Computed values

| formula | symmetry | case | expt. | theory | remark | maximum zone-center phonon frequency (no LO-TO splitting) [1/cm] |
|---|---|---|---|---|---|---|
| mercury sulfide HgS | P6₃mc, #186 | (0001) in-plane biaxial strain of +0.75% | unstrained HgS (cinnabar, P3121): highest zone-centre phonon 347.6 cm⁻¹ (powder, Raman spectroscopy) | PET-MAD-S 1.6 (machine-learned potential) | without LO-TO splitting | 274 |